{"formula": "indium aluminum phosphide (In2AlP3)", "sg": "Cmc21", "case": "(110) face, 11.9-Å-thick slab", "xc": "PBEsol", "electron affinity [eV]": 3.8}
{"formula": "(11-20) KInSbH surface", "sg": "R3m", "case": "6.8-Å-thick slab", "xc": "r2SCAN+D3(BJ)", "electron affinity [eV]": 3.2}
{"formula": "TlNO2", "sg": "P3121", "case": "(10-10) surface, 15.9 Å film", "xc": "HSE12s", "remark": "doubtful: the cells may differ in a second way, such as a distortion that only some of them made, so their differences needn't come from the stated change", "electron affinity [eV]": 2.7}
{"formula": "ordered Mg0.5Zn0.5O", "case": "film with its surfaces parallel to the (001) planes, around 12 Å thick, {110} surface in the parent cubic setting", "xc": "r2SCAN+D3(BJ)", "electron affinity [eV]": 4.3}
{"formula": "(100) Si2CGe surface", "sg": "C2", "case": "6.9-Å-thick slab", "xc": "PBEsol", "electron affinity [eV]": 4.5}
{"formula": "calcium tin telluride (Ca2SnTe3)", "sg": "P-3m1", "case": "(10-10) face, 11.6-Å-thick slab", "xc": "HSE06", "electron affinity [eV]": 2.7}
{"formula": "(010) Ag2SiSe3 surface", "sg": "P21/c", "case": "10.3-Å-thick slab", "xc": "HISS+SOC", "electron affinity [eV]": 3.5}
{"formula": "strontium telluride (SrTe)", "sg": "P63/mmc", "case": "(10-10) face, 15.9-Å-thick slab", "measured": "SrTe (Fm-3m): electron affinity 2.4 eV (temperature dependence of conductivity and thermionic emission)", "xc": "r²SCAN", "electron affinity [eV]": 3.2}
{"formula": "(001) LiVSi2O6 surface", "sg": "C2/c", "case": "9.9-Å-thick slab", "xc": "r²SCAN", "electron affinity [eV]": 5.1}
{"formula": "(110) Bi3Te2Se2 surface", "sg": "C2/m", "case": "8.3-Å-thick slab", "xc": "HSE06", "electron affinity [eV]": 4.2}
{"formula": "barium calcium sulfide (Ba2CaS3)", "sg": "Immm", "case": "(100) face, 8.6-Å-thick slab", "xc": "HSE06", "electron affinity [eV]": 1.5}
{"formula": "ordered Zr0.75Ti0.25Se2", "sg": "R-3m", "case": "two-dimensional crystal, 1-layer", "xc": "rev-vdW-DF2", "electron affinity [eV]": 5.5}